{"formula": "rhombohedral ordered In₀.₆Ga₀.₄As", "sg": "R3m, rhombohedral", "case": "ε_biax = +1.5% in the (0001) plane", "xc": "SevenNet-l3i5 (machine-learned potential)", "volume [Å^3/atom]": 27.9}
{"formula": "monoclinic Sn₂TiS₂Se₄", "sg": "C2/m, monoclinic", "xc": "LDA", "volume [Å^3/atom]": 22.3}
{"formula": "hexagonal Pd₃Nb", "sg": "P6₃/mmc, hexagonal", "xc": "r2SCAN", "volume [Å^3/atom]": 15.3, "measured": "Pd3Nb (I4/mmm): volume = 15.01 Å³/atom (diffraction)"}
{"formula": "orthorhombic Ta₂TiGe₂Si₄", "sg": "C222, orthorhombic", "xc": "r2SCAN", "volume [Å^3/atom]": 14.8}
{"formula": "orthorhombic ordered Hg₀.₅Zn₀.₅S", "sg": "Pna2₁, orthorhombic", "xc": "optB88-vdW", "volume [Å^3/atom]": 23.5}
{"formula": "orthorhombic Ni₃PdSi₄", "sg": "Amm2, orthorhombic", "case": "ε_biax = -1% in the (100) plane", "xc": "SevenNet-0 (machine-learned potential)", "volume [Å^3/atom]": 12.3}
{"formula": "AgHS", "sg": "Aem2", "xc": "r2SCAN+D3(BJ)", "remark": "doubtful: it relaxed to a cell whose proportions differ from the given one's by over 8%", "volume [Å^3/atom]": 18.1}
{"formula": "Ti4WC4", "sg": "I4/m", "xc": "PET-OMat-S (machine-learned potential)", "volume [Å^3/atom]": 11.2}
{"formula": "monoclinic PdSrO₃", "sg": "C2/m, monoclinic", "case": "ε_biax = -1% in the (010) plane", "xc": "PBEsol", "volume [Å^3/atom]": 13.2}
{"formula": "trigonal strontium nitride (Sr₃N₂)", "sg": "P3̄m1, trigonal", "xc": "optB88-vdW", "volume [Å^3/atom]": 23.8}
{"formula": "Ge2As2Te5", "sg": "P-3m1", "xc": "vdW-DF-cx", "volume [Å^3/atom]": 27.0}
{"formula": "delafossite copper gallium oxide", "case": "ε_biax = +0.5% in the (101̄0) plane", "xc": "PBEsol", "volume [Å^3/atom]": 11.0, "measured": "unstrained CuGaO2 (R-3m): volume = 11.32 Å³/atom (diffraction)"}